Formula; Space group; measured; Method; Mean atomic volume [Å^3/atom]
Mn2CoAl; F-43m; -; r²SCAN; 12.4
CsRb2LuTe3; C2/m; -; HSEsol; 48.4
Ca3Nb6O11; P-3m1; -; r²SCAN+rVV10; 13.1
HfMn2; P6_3/mmc; volume 14.79 Å³/atom (diffraction); r²SCAN; 15.8
Cd3BeTe4; I-42m; -; r²SCAN+rVV10; 31.0
Sc3Ga3Al; Cmcm; -; r²SCAN; 19.1
BaGeTeO6; P312; -; r²SCAN; 14.7
Ca2Ge2As3P; C2; -; r²SCAN; 25.0
AuIrTe4; P2/m; -; r²SCAN+rVV10; 26.5
Ti4ZnIn3; P4/mmm; -; GGA-PBEsol; 17.5
LiPr2OsO6; P2_1/c; -; r²SCAN; 12.3
TlCuTiSe3; Cmcm; -; HSE; 22.6